First-principles data

crystal; system; functional; phonon-limited resistivity at 300 K [μΩ cm]; experiment
fluorite-type LuH₂; at 2 GPa; r2SCAN meta-GGA; 13; LuH2 (cubic fluorite, Fm-3m) at ambient pressure: resistivity = 9.3 μΩ cm (295 K, four-probe resistivity)